Sc2NpO6 [P4_2/mnm] by r²SCAN => E_f -3.50 eV/atom
Sr3PtZn2 [Pnma] by r²SCAN => E_f -0.48 eV/atom
Li7W5O16 [P1] by r2SCAN+U => E_f -2.20 eV/atom
Na2PtS2 [Cmc2_1] by optB86b-vdW => E_f -0.91 eV/atom
ordered Mg0.75Zn0.25Te [I-42m] by r²SCAN => E_f -0.93 eV/atom
wolframite-type indium niobate by PBE0 => E_f -2.35 eV/atom
TaNbO2N2 [C2/m] by r²SCAN => E_f -2.05 eV/atom
PbMg8Cd7O16 [P-1] by r2SCANh => E_f -2.01 eV/atom
FeB-type YPt [Pnma] by r²SCAN => E_f -1.35 eV/atom; vs measured: formation enthalpy -208 kJ/mol (powder, direct synthesis calorimetry at 1473 K)
chalcopyrite CuBSe2 [I-42d] by r2SCAN+rVV10 => E_f -0.19 eV/atom
TiTa2 [P42/mnm] by r²SCAN => E_f 0.04 eV/atom
Sr3Pd2P3 [Cmcm] by r²SCAN => E_f -1.12 eV/atom
MnFeP2 [Pmc2_1] by r²SCAN => E_f -0.50 eV/atom
Pd4PbSb3 [Imm2] by r²SCAN => E_f -0.42 eV/atom
Cd2Sn2Sb3N [C2] by r2SCAN+rVV10 => E_f 0.08 eV/atom
Bi2Sn2Te5 [P-3m1] by vdW-DF-cx => E_f -0.25 eV/atom
Cu16Ga15CrSe24S8 [P1] by r²SCAN => E_f -0.59 eV/atom
Li2Tl2SnTe4 [Fmm2] by r2SCAN+rVV10 => E_f -0.59 eV/atom
ScZr30Sn18Si5 [R-3m], no spin by r²SCAN => E_f -0.71 eV/atom
YPd [Cmcm] by r²SCAN => E_f -0.92 eV/atom; vs measured: YPd (phase not stated): formation enthalpy -190 kJ/mol (298 K, high temperature calorimetry)
YSI [Pmmn] by optB86b-vdW => E_f -1.89 eV/atom
K3B5PO11(OH)2 [P2/c] by r²SCAN => E_f -2.29 eV/atom
pyrochlore lanthanum stannate by r2SCAN+rVV10 => E_f -2.88 eV/atom; vs measured: formation enthalpy -3091 kJ/mol, or -2.912 eV/atom (drop solution calorimetry with the oxides' enthalpies)
Sc2Ti2O7 [C2/m] by r²SCAN => E_f -3.56 eV/atom
TiP2S6 [Fdd2] by r2SCAN+rVV10 => E_f -0.69 eV/atom
IrWSb4C6O6F26 [P1] by r2SCAN+rVV10 => E_f -1.92 eV/atom
SrPd3Bi2 [C2/m] by r²SCAN => E_f -0.55 eV/atom
La24ScTi7O48 [Cm] by r2SCAN+U => E_f -3.62 eV/atom
orthorhombic perovskite SrNbO3 by r²SCAN => E_f -3.11 eV/atom
Cd4OF6 [P4_2/nmc] by r²SCAN => E_f -2.27 eV/atom
Y6Te2S3 [C2/m] by r²SCAN => E_f -1.75 eV/atom
Ti5O2 [C2/c] by r²SCAN => E_f -1.71 eV/atom